Computed values

Al1 B1 Ga4 Sb6 (Cm, no. 8) was studied in DFT (LDA), where its computed E_g equals 0.0 eV.
cubic SrSnO3 (Pm-3m) was studied in DFT (r2SCAN), where its computed E_g equals 1.7 eV. Experiment gives SrSnO3 (Pnma) a band gap of 4.1 eV.
Within DFT-PBE, ordered InAs0.25P0.75 (Cc, no. 9) is found to have a computed E_g of 0.2 eV.
Within DFT-PBE, Al3 Ta1 Ti2 (P4/mmm, no. 123) is found to have a computed E_g of 0.0 eV.
A 2D form of I1 In1 (uniaxially strained in-plane by -0.5%, normal to a shortest lattice vector) was studied in DFT (LDA), where its computed E_g equals 1.8 eV.
Within DFT-PBE, Pd1 Pt1 Si2 (Pmn21, no. 31) (-1.2% uniaxial deformation along [100]) is found to have a computed E_g of 0.0 eV.
As1 Li3 (P63/mmc, no. 194) was studied in DFT (r2SCAN), where its computed E_g equals 1.1 eV.
hexagonal GeSb4Te7 (biaxially strained by -1.2% in the (0001) plane) was studied in HSE06@PBE (remark: doubtful: the step to a band edge, which was taken from another method's bands, may not hold here), where its computed E_g equals 0.4 eV. In the lab, GeSb4Te7 (amorphous) shows an optical gap of 0.5 eV (film, optical transmission).